First-principles data

formula  space group  system  method  remark  result  measured
lanthanum zirconate  C2/m  +1.5% biaxial strain parallel to (001)  HSE06  -  lattice parameter along the a axis 7.234 Å; unit-cell edge length b 10.23 Å; cell parameter along the c axis 5.555 Å; crystallographic density Dx 4.714 g/cc; mean nearest-neighbour (NN) spacing 2.057 Å; min. O–1NN distance 1.975 Å  unstrained La2Zr2O7 (Fd-3m): density 6.05 g/cm³
Ba4O2TeSe  Amm2  -  HSE06  -  calculated bandgap energy 2.5 eV  -
InAlGaPdIr2Ta3  Pm  +1.5% strain along [001], no Poisson relaxation  r2SCAN  -  calculated bandgap energy 0.0 eV  -
Ti2ZrSe5Te  P3m1  +3% biaxial strain in the (0001) plane, other dimensions held  r2SCAN+rVV10  -  mean nearest-neighbour (NN) spacing 2.650 Å; min. Se–1NN distance 2.559 Å; maximum first-shell Se–neighbour separation r_max 2.696 Å  -
PtCo2Fe5  R3m  -  HISS  -  density of states N(E) averaged over approximately EF ± 0.2 eV 0.305 states/eV per atom; DOS spin polarization near EF -28.73 %; maximum atom-resolved spin moment 3.333 μ_B  -
WSrF6  C2/m  -  r2SCAN  doubtful: it relaxed to a cell whose proportions differ from the given one's by over 8%  formation energy from the elements -3.1 eV atom⁻¹  -
TaAlPb2O6  P4/mmm  P4/mmm ordering, 67% unlike pairs  RPA@r2SCAN  -  ΔE relative to the Fm-3m configuration 40.98 meV per atom  -
Co5Si6  Immm  -  PET-OMat-S (machine-learned potential)  -  bulk modulus B0 186 GPa  -
IrRu3  P3m1  -  optB88-vdW  -  density of states N(E) averaged over approximately EF ± 0.4 eV 0.830 states/eV per atom  -
wurtz-stannite CZGSe  -  -  r2SCAN  -  V/N 22 Å3/atom  Cu2ZnGeSe4 (I-42m): volume 21.73 Å³/atom (diffraction)
Ni4Pd4Fe  I4/mmm  -3% biaxial strain parallel to (110)  EAM (force field)  -  V/N 13 Å3/atom  -
SnPd2S6  C2/m  -  r2SCAN  -  median energy of optical transitions 2.409 eV  -
Cd6SnZn3S2Te8  P1  -  MACE-MPA-0 (machine-learned potential)  -  formation energy from the elements -0.5 eV atom⁻¹  -
C54 titanium disilicide  -  -  PET-OMat-S (machine-learned potential)  -  V/N 14 Å3/atom  volume 14.14 Å³/atom (diffraction)
cubic calcium fluoride  -  +1.5% biaxial strain parallel to (110)  r2SCAN  -  V/N 14 Å3/atom  unstrained CaF2 (Fm-3m): volume 13.59 Å³/atom (diffraction)
Al4CuCo2  R-3m  -  LAK  -  density of states N(E) averaged over approximately EF ± 0.2 eV 0.276 states/eV per atom  -
UReB3  P63/mmc  +3.6% biaxial strain in the (0001) plane  r2SCAN  -  lattice parameter along the a axis 5.243 Å; cell parameter along the c axis 5.021 Å; crystallographic density Dx 12.69 g/cc; mean nearest-neighbour (NN) spacing 2.067 Å; min. U–1NN distance 2.668 Å; maximum first-shell U–neighbour separation r_max 2.710 Å  unstrained UReB3 (P63/mmc): a = 5.083, c = 5.095 Å (diffraction)
Ta5C3P2  R-3m  ε_[0001] = -1.5%, uniaxial  r2SCAN  -  V/N 13 Å3/atom  -
Mg2PN3  Cmc21  +1.2% uniaxial strain along [010]  HSE06  -  calculated minimum direct energy gap 5.800 eV; E_strain 1.034 meV per atom; σ (uniaxial, tension positive) 2.679 GPa  -
InAu4Mn3  I4/mmm  -  MACE-MPA-0 (machine-learned potential)  not the ground state  formation energy from the elements -0.1 eV atom⁻¹  -
Ga12Cr  Im-3  -  r2SCAN  doubtful  bulk modulus B0 83 GPa  -
Co5Ge  P-3m1  at 5 gigapascals  MACE-MPA-0 (machine-learned potential)  -  V/N 11 Å3/atom  -
copper scandium oxide  Fdd2  -  PBEsol  -  V/N 16 Å3/atom  CuScO2 (P63/mmc): volume 12.77 Å³/atom (100 K, diffraction)
Sn2AgNiU2  P-6m2  -  AM05  doubtful: it includes the strain energy of another functional's geometry  formation energy from the elements 0.0 eV atom⁻¹  -